Simulation summary

Within hybrid DFT (HSE06), a two-dimensional (2D) nanosheet of ScYCl6 [R3, #146] (2 layers) is found to have a calculated band gap of 5.68 eV.
Within PET-OMat-S (machine-learned potential), CuCsO [Cmcm, #63] is found to have a volume of 26.8 Å³ per atom. When it is measured, the volume is 25.60 Å³/atom (diffraction).
MgCd3O4 [Pm-3m] was studied in DFT (PBE), where its formation energy equals -1.45 eV per atom.
Within DFT (PBE), a (110) thin film of gallium arsenide (GaAs) (about 10 Å thick) is found to have a calculated smallest direct gap of 0.916 eV.
Within DFT (PBEsol), As substituting for S (next to 2 Hg and 2 Mn) in MnHg2S3 [I-4m2] (1 in 12) is found to have a calculated gap between filled and empty levels of 0.000 eV.
A neutral bismuth-on-selenium antisite defect (site 2 of 4) in a sheet of BiSb3Se4Te2 (20-atom cell) was studied in DFT-LDA (remark: doubtful), where its net spin moment of the cell equals 0.196 μB and its largest spin moment on one atom equals 0.050 μB.
The (100) surface of TiGeSb [P4/nmm] (5.5 Å film) was studied in DFT (PBEsol), where its work function equals 4.33 eV.
AgAuTa6 [Pm-3, #200] was studied in DFT (PBEsol), where its lattice constant a equals 5.179 Å.
Within DFT (r2SCAN), ordered LiBr0.5Cl0.5 [P4/mmm, #123] is found to have an elastic Debye temperature of 338.4 K.
Within DFT (r2SCAN), nitrogen substituting for oxygen (site 1 of 2) in ordered Sn0.5Si0.5O2 [C222_1, #20] (1 in 16) (remark: doubtful: it includes the strain energy of another functional's geometry) is found to have a substitution energy of 4.90 eV.
TiMg2GeO6 [R3, #146] was studied in DFT (PBE), where its electron effective mass equals 1.35 electron masses.
Within HSE06@PBE, a two-dimensional (2D) nanosheet of PtSnS2Se2 [Pm, #6] (3 layers) (remark: doubtful) is found to have an electron affinity of 4.30 eV.
rock-salt silver chloride was studied in hybrid DFT (HSE06), where its calculated band gap equals 2.40 eV. When it is measured, the band gap is 3.2 eV (rock-salt, 300 K, indirect).
Within DFT (PBE), a (010)-oriented surface of Hf2MgO5 [Cmcm, #63] (10.4 Å film) is found to have a mean distance to the nearest neighbour of 1.985 Å, a distance between the film's outermost nuclei of 9.653 Å and a shortest distance between two atoms of 1.878 Å.
The (010) surface of KNO3 phase IV [Pnma] (10.6 Å film) was studied in PBE+D3(BJ) (remark: doubtful: it includes the strain energy of another functional's geometry), where its surface energy equals 0.40 J/m².
Antimony substituting for molybdenum in ordered W0.5Mo0.5Se2 [P-1, #2] (1 in 4) was studied in DFT (PBE), where its largest spin moment on one atom equals 0.310 μB.
Within DFT-LDA, a two-dimensional (2D) nanosheet of GaInSSe [R3m, #160] (1 layer) is found to have a cleavage energy of 0.10 J/m².
GaAlIn4P4As2 [C222, #21] was studied in DFT (PBE), where its volume equals 25.4 Å³ per atom.
A (100)-oriented surface of TiSi2-type titanium digermanide (3.7 Å film) was studied in DFT (PBE), where its work function equals 3.96 eV.
Within DFT (r2SCAN), In3PAsSb [Imm2] is found to have a lattice constant a of 4.380 Å, a lattice constant b of 4.381 Å and a lattice constant c of 18.53 Å.
Br substituting for I in a sheet of ZnI2 (1 in 24) was studied in DFT-LDA, where its ionization energy equals 6.04 eV.
Within DFT (PBE), a (100)-oriented surface of RuMoSr2O6 [I4/m, #87] (8.4 Å film) is found to have a mean distance to the nearest neighbour of 2.024 Å, a distance between the film's outermost nuclei of 7.946 Å and a shortest distance between two atoms of 1.800 Å.
ordered Ga0.75Al0.25N [C2/m, #12] was studied in HSE06@PBE, where its calculated widest gap near the Fermi level equals 2.109 eV and its calculated gap between filled and empty levels equals 2.109 eV. Experimentally, Ga0.75Al0.25N (alloy) has an optical gap of 4.2 eV (film, nanostructure, 10 K, approximate absorption edge, waveguide layer in GaN quantum dot heterostructure, photoluminescence excitation).
A neutral C vacancy (site 2 of 2) in CSi2 [P3m1] (24-atom cell) was studied in GFN1-xTB (tight binding), where its density of states within about 0.4 eV of the Fermi level equals 0.164 states/eV per atom.
A (110)-oriented surface of gallium phosphide (GaP) (9.6 Å film) was studied in PET-OMat-S+D3(BJ) (machine-learned potential), where its surface energy equals 1.03 J/m². Measurements on it find a surface energy of 1.5 J/m² (single crystal, (110) face, indentation bend fracture).
PtCu3 [Pm-3m] was studied in PET-MAD-S 1.6 (machine-learned potential), where its formation energy equals -0.16 eV per atom. When PtCu3 (Pm-3m) is measured, the formation enthalpy is -43.2 kJ/mol.
Within PET-OMat-S (machine-learned potential), L12 GaFe3 is found to have a formation energy of -0.12 eV per atom.
Within DFT (PBEsol), a (11-20)-oriented surface of ferroelectric lithium niobate [R3c, #161] (10.3 Å film) is found to have an ionization energy of 6.98 eV.
LaPb2PO6 [Fm-3m, #225] was studied in RPBE, where its electron effective mass equals 0.33 electron masses.
Within DFT (PBEsol), a neutral Se-on-S antisite (site 1 of 3) in a sheet of Sn2S3Se (36-atom cell) is found to have an ionization energy of 6.13 eV.
A (100)-oriented surface of GeSc2S4 [I-4m2, #119] (5.2 Å film) was studied in DFT-LDA, where its calculated smallest direct gap equals 1.668 eV.
Niobium substituting for tantalum in Al2TaTi [Pmmm, #47] (1 in 8) was studied in DFT (PBEsol), where its substitution energy equals -0.16 eV.